First-principles data

At the GGA-PBEsol level, V3Mn3Sn2 in Amm2 (-1.6% biaxial strain in the (001) plane) shows a unit-cell parameter a of 4.285 angstrom, a b-axis length of 5.441 angstrom, a c-axis length of 9.570 angstrom, a mass per unit volume of 8.263 g/cm³, a nearest-neighbor distance averaged over all atoms of 2.455 angstrom and a shortest center-to-vertex distance in the Mn coordination polyhedron of 2.343 angstrom. At the r2SCAN meta-GGA level, TaTi3Si4 in Pmmm (+1.5% biaxial strain in the (001) plane) shows a unit-cell parameter a of 3.633 angstrom, a b-axis length of 4.442 angstrom, a c-axis length of 7.442 angstrom, a mass per unit volume of 6.040 g/cm³, a nearest-neighbor distance averaged over all atoms of 2.594 angstrom and a shortest center-to-vertex distance in the Ta coordination polyhedron of 2.623 angstrom. According to GGA-PBEsol, Rh6B2Sn5 in P-62m (+1.6% uniaxial strain along [11-20]) has a unit-cell parameter a of 6.577 angstrom, a c-axis length of 5.534 angstrom, a mass per unit volume of 9.769 g/cm³, a nearest-neighbor distance averaged over all atoms of 2.379 angstrom, a shortest center-to-vertex distance in the Sn coordination polyhedron of 2.651 angstrom and a maximum first-shell bond length around tin of 2.882 angstrom. In the lab, unstrained Rh6B2Sn5 (P-62m) shows a = 6.548, c = 5.573 Å. At the GGA-PBE level, YInGa2O6 in Cm (-2.4% uniaxial strain along [100]) shows a unit-cell parameter a of 12.10 angstrom, a b-axis length of 3.402 angstrom, a c-axis length of 6.189 angstrom, a mass per unit volume of 5.768 g/cm³, a nearest-neighbor distance averaged over all atoms of 1.962 angstrom and a shortest center-to-vertex distance in the Ga coordination polyhedron of 1.854 angstrom. According to DFT-LDA, CaZn2Sb2 in P-3m1 (-1.5% biaxial strain in the (0001) plane) has a unit-cell parameter a of 4.304 angstrom, a c-axis length of 7.328 angstrom, a mass per unit volume of 5.853 g/cm³, a nearest-neighbor distance averaged over all atoms of 2.723 angstrom, a shortest center-to-vertex distance in the Zn coordination polyhedron of 2.627 angstrom and a maximum first-shell bond length around zinc of 2.735 angstrom. When unstrained CaZn2Sb2 (trigonal CaAl2Si2 type, P-3m1) is measured, a = 4.434, c = 7.449 Å (173 K, single crystal x-ray diffraction). According to GGA-PBE, hexagonal FeSe in P63/mmc has a unit-cell parameter a of 3.836 angstrom and a c-axis length of 5.028 angstrom. In experiments on it, a = 3.61, c = 5.87 Å (NiAs type). At the GGA-PBE level, Mo6CoIr in Pm-3 (+0.75% biaxial strain in the (111) plane) shows a unit-cell parameter a of 4.955 angstrom, a mass per unit volume of 11.29 g/cm³, a nearest-neighbor distance averaged over all atoms of 2.520 angstrom, a shortest center-to-vertex distance in the Ir coordination polyhedron of 2.770 angstrom, a maximum first-shell bond length around iridium of 2.787 angstrom and an out-of-plane strain normal to (111) of -0.811 %. According to r2SCAN+D3(BJ), ordered Ga0.625Al0.375Se in P3m1 (-2% biaxial strain in the (0001) plane) has a unit-cell parameter a of 3.675 angstrom, a c-axis length of 32.72 angstrom, a mass per unit volume of 4.606 g/cm³, a nearest-neighbor distance averaged over all atoms of 2.429 angstrom, a shortest center-to-vertex distance in the Al coordination polyhedron of 2.418 angstrom and a maximum first-shell bond length around aluminum of 2.483 angstrom. According to GGA-PBE, AgCu2Al in R-3m has a unit-cell parameter a of 4.300 angstrom, a c-axis length of 21.15 angstrom, a mass per unit volume of 7.703 g/cm³ and a nearest-neighbor distance averaged over all atoms of 2.557 angstrom. At the r2SCAN meta-GGA level, Ti2CN in R-3m shows a unit-cell parameter a of 3.022 angstrom, a c-axis length of 14.86 angstrom, a mass per unit volume of 5.160 g/cm³, a nearest-neighbor distance averaged over all atoms of 2.136 angstrom, a shortest center-to-vertex distance in the C coordination polyhedron of 2.133 angstrom and a maximum first-shell bond length around carbon of 2.133 angstrom. At the GGA-PBEsol level, Mo4InSe8 in F-43m shows a unit-cell parameter a of 10.26 angstrom, a mass per unit volume of 6.949 g/cm³, a nearest-neighbor distance averaged over all atoms of 2.491 angstrom, a shortest center-to-vertex distance in the In coordination polyhedron of 2.531 angstrom and a maximum first-shell bond length around indium of 2.531 angstrom. At the GGA-PBEsol level, Fe7Ru in Im-3m shows a unit-cell parameter a of 5.693 angstrom, a mass per unit volume of 8.854 g/cm³ and a nearest-neighbor distance averaged over all atoms of 2.465 angstrom. According to GGA-PBE, a free-standing 2D crystal of gold monochloride (AuCl) has a unit-cell parameter a of 6.138 angstrom. According to r2SCAN meta-GGA, HfTiIr2Si4 in Pm (-2% uniaxial strain along [010]) has a unit-cell parameter a of 4.708 angstrom, a b-axis length of 3.801 angstrom, a c-axis length of 6.528 angstrom, a mass per unit volume of 10.28 g/cm³, a nearest-neighbor distance averaged over all atoms of 2.415 angstrom and a shortest center-to-vertex distance in the Hf coordination polyhedron of 2.465 angstrom. At the GGA-PBE level, HfNbZrTiO8 in I-4 shows a unit-cell parameter a of 5.039 angstrom, a c-axis length of 10.51 angstrom, a mass per unit volume of 6.701 g/cm³, a nearest-neighbor distance averaged over all atoms of 1.956 angstrom, a shortest center-to-vertex distance in the O coordination polyhedron of 1.911 angstrom and a maximum first-shell bond length around oxygen of 2.288 angstrom. According to r2SCAN+D3(BJ), TaMo3S8 in P-6m2 (-0.5% biaxial strain in the (0001) plane) has a unit-cell parameter a of 3.193 angstrom, a c-axis length of 24.62 angstrom, a mass per unit volume of 5.540 g/cm³, a nearest-neighbor distance averaged over all atoms of 2.413 angstrom, a shortest center-to-vertex distance in the Ta coordination polyhedron of 2.436 angstrom and a maximum first-shell bond length around tantalum of 2.436 angstrom. At the PBE+D3(BJ) level, HfVSe4 in P2/m (-0.75% biaxial strain in the (100) plane) shows a unit-cell parameter a of 5.953 angstrom, a b-axis length of 3.506 angstrom, a c-axis length of 6.094 angstrom, a mass per unit volume of 7.119 g/cm³, a nearest-neighbor distance averaged over all atoms of 2.545 angstrom and a shortest center-to-vertex distance in the Hf coordination polyhedron of 2.627 angstrom. According to GGA-PBE, Ga2AlPAs2 in P3m1 has a unit-cell parameter a of 4.003 angstrom, a c-axis length of 9.808 angstrom, a mass per unit volume of 4.237 g/cm³ and a nearest-neighbor distance averaged over all atoms of 2.436 angstrom. At the PBE+D3(BJ) level, ordered In0.25Ga0.75Se in P3m1 shows a unit-cell parameter a of 3.832 angstrom, a c-axis length of 16.19 angstrom, a mass per unit volume of 5.159 g/cm³ and a nearest-neighbor distance averaged over all atoms of 2.517 angstrom. According to GGA-PBE, AuInSTe in R3m (at 4.5 GPa) has a unit-cell parameter a of 4.239 angstrom, a c-axis length of 20.67 angstrom, a mass per unit volume of 7.303 g/cm³, a nearest-neighbor distance averaged over all atoms of 2.531 angstrom, a shortest center-to-vertex distance in the Te coordination polyhedron of 2.813 angstrom and a maximum first-shell bond length around tellurium of 2.813 angstrom. At the r2SCAN meta-GGA level, elemental antimony (Sb) in Pm-3m shows a unit-cell parameter a of 3.087 angstrom, a mass per unit volume of 6.873 g/cm³, a nearest-neighbor distance averaged over all atoms of 3.087 angstrom, a shortest center-to-vertex distance in the Sb coordination polyhedron of 3.087 angstrom and a maximum first-shell bond length around antimony of 3.087 angstrom. When it is measured, a = 3.16 Å (diffraction). When Sb (rhombohedral, R-3m) is measured, the density is 6.7 g/cm³ (293 K). According to GGA-PBEsol, InGaScAlO6 in R3 has a unit-cell parameter a of 5.169 angstrom, a c-axis length of 13.75 angstrom, a mass per unit volume of 5.520 g/cm³, a nearest-neighbor distance averaged over all atoms of 1.965 angstrom, a shortest center-to-vertex distance in the Ga coordination polyhedron of 1.965 angstrom and a maximum first-shell bond length around gallium of 2.114 angstrom. According to GGA-PBE, NiPt3GeSi3 in Pm has a unit-cell parameter a of 5.546 angstrom, a b-axis length of 3.596 angstrom, a c-axis length of 6.005 angstrom, a mass per unit volume of 11.11 g/cm³, a nearest-neighbor distance averaged over all atoms of 2.421 angstrom and an angle between the a and c axes of the conventional cell of 90.56 deg. At the GGA-PBEsol level, beta-iron tetraphosphide in C2/c (-3% biaxial strain in the (001) plane) shows a unit-cell parameter a of 4.863 angstrom, a b-axis length of 9.999 angstrom, a c-axis length of 11.09 angstrom, a mass per unit volume of 4.427 g/cm³, a nearest-neighbor distance averaged over all atoms of 2.131 angstrom and a shortest center-to-vertex distance in the Fe coordination polyhedron of 2.107 angstrom. Measurements on FeP4 (C2/c) find a = 5.054, b = 10.407, c = 11.069 Å (crystal structure determination, on the paper's own axes). Measurements on unstrained FeP4 (monoclinic, P21/c) find a density of 4.133 g/cm³. According to PBE+D3(BJ), Ga8Te3Se3S2 in Cm (+1.5% uniaxial strain along [010]) has a unit-cell parameter a of 32.95 angstrom, a b-axis length of 3.916 angstrom, a c-axis length of 6.617 angstrom, a mass per unit volume of 4.902 g/cm³, a nearest-neighbor distance averaged over all atoms of 2.474 angstrom and a shortest center-to-vertex distance in the Te coordination polyhedron of 2.639 angstrom. At the GGA-PBE level, wurtzite aluminium nitride (-2.25% uniaxial strain along [11-20]) shows a unit-cell parameter a of 3.126 angstrom, a c-axis length of 5.037 angstrom, a mass per unit volume of 3.240 g/cm³, a nearest-neighbor distance averaged over all atoms of 1.889 angstrom, a shortest center-to-vertex distance in the Al coordination polyhedron of 1.889 angstrom and a maximum first-shell bond length around aluminum of 1.911 angstrom. As measured, unstrained AlN (P63mc) has a = 3.111, c = 4.98 Å. As measured, unstrained AlN (wurtzite, P63mc) has a density of 3.26 g/cm³ (300 K). At the GGA-PBE level, GeScSbTe4 in I-4m2 (+0.75% uniaxial strain along [001]) shows a unit-cell parameter a of 6.022 angstrom, a c-axis length of 12.11 angstrom, a mass per unit volume of 5.668 g/cm³, a nearest-neighbor distance averaged over all atoms of 2.974 angstrom, a shortest center-to-vertex distance in the Te coordination polyhedron of 2.946 angstrom and a maximum first-shell bond length around tellurium of 3.068 angstrom. At the r2SCAN meta-GGA level, Zn3S2Se in I-4m2 (-1% biaxial strain in the (001) plane) shows a unit-cell parameter a of 3.836 angstrom, a c-axis length of 16.63 angstrom, a mass per unit volume of 4.604 g/cm³, a nearest-neighbor distance averaged over all atoms of 2.353 angstrom, a shortest center-to-vertex distance in the Zn coordination polyhedron of 2.338 angstrom and a maximum first-shell bond length around zinc of 2.424 angstrom. At the GGA-PBE level, Pt3Se4Te2 in C2/m (at 1.5 GPa) shows a unit-cell parameter a of 6.731 angstrom, a b-axis length of 11.65 angstrom, a c-axis length of 5.119 angstrom, a mass per unit volume of 9.564 g/cm³, a nearest-neighbor distance averaged over all atoms of 2.580 angstrom and a shortest center-to-vertex distance in the Pt coordination polyhedron of 2.553 angstrom. At the GGA-PBEsol level, ordered Ge0.8Si0.2 in Imma (-3% biaxial strain in the (010) plane) shows a unit-cell parameter a of 4.049 angstrom, a b-axis length of 3.860 angstrom, a c-axis length of 27.14 angstrom, a mass per unit volume of 4.990 g/cm³, a nearest-neighbor distance averaged over all atoms of 2.383 angstrom and a shortest center-to-vertex distance in the Ge coordination polyhedron of 2.360 angstrom. According to GGA-PBE, PtNi3Si4 in Cmc21 (+0.8% uniaxial strain along [010]) has a unit-cell parameter a of 6.791 angstrom, a b-axis length of 11.62 angstrom, a c-axis length of 5.311 angstrom, a mass per unit volume of 7.662 g/cm³, a nearest-neighbor distance averaged over all atoms of 2.325 angstrom and a shortest center-to-vertex distance in the Ni coordination polyhedron of 2.307 angstrom. According to GGA-PBE, La2RuAlO6 in I4/m (-1.2% uniaxial strain along [001]) has a unit-cell parameter a of 5.513 angstrom, a c-axis length of 7.787 angstrom, a mass per unit volume of 7.043 g/cm³, a nearest-neighbor distance averaged over all atoms of 2.028 angstrom, a shortest center-to-vertex distance in the La coordination polyhedron of 2.483 angstrom and a maximum first-shell bond length around lanthanum of 2.757 angstrom.